DFT results

| Formula | Space group | System | Theory | Remark | Largest spin moment on one atom [μB] | observed |
|---|---|---|---|---|---|---|
| VNbO<sub>4</sub> | Cmmm | FM spin arrangement | DFT (PBEsol) | doubtful | 1.183 | - |
| MnV<sub>2</sub>O<sub>6</sub> | C2/m | - | PBE+U | - | 4.417 | - |
| CrNiSe<sub>2</sub> | P-3m1 | under 5 GPa pressure | HSE06 hybrid DFT | - | 3.163 | - |
| FeGaAl<sub>2</sub> | P4<sub>2</sub>/mnm | - | DFT (PBE) | - | 0.000 | - |
| cubic perovskite CsMnF<sub>3</sub> | - | - | DFT-LDA | not the ground state | 4.434 | ordered moment 4.77 μB (for Mn, 10 K, neutron powder diffraction) |
| BiFe<sub>3</sub>F<sub>12</sub> | Im-3m | - | r2SCAN meta-GGA | - | 4.300 | - |
| Tl<sub>5</sub>CrO<sub>4</sub> | Pmmn | - | PBE+U | - | 2.010 | - |
| MoSeO<sub>4</sub> | P2/m | under 7.5 GPa pressure | DFT (PBEsol) | doubtful | 0.951 | - |